DFT results

hexagonal Fe$_2$SbTe (space group P-6m2), +1.6% uniaxial strain parallel to [0001] / r2SCAN / theoretical energy gap 0.00 eV
HfSe2 (space group P21/c), +2% biaxial strain in the (100) plane, other dimensions held / HSE06@PBE / theoretical E$_g$ (direct) 1.812 eV [experiment: unstrained HfSe2 (1T, P-3m1): smallest direct gap 2.02 eV (reflectivity)]
tetragonal SnZnTe$_2$ (space group P4mm) / rev-vdW-DF2 / theoretical density 5.934 g/cm^3 / avg. NN distance r$_{NN}$ 2.839 Å / lattice parameter along the a axis 5.456 Å / unit-cell parameter c 4.129 Å / average distance from the Te site to its 2 nearest neighbors 2.731 Å
cubic ordered Ta$_{0.25}$Nb$_{0.75}$ (space group Fm-3m), (001) plane strained biaxially by -1% / PW91 / theoretical energy gap 0.00 eV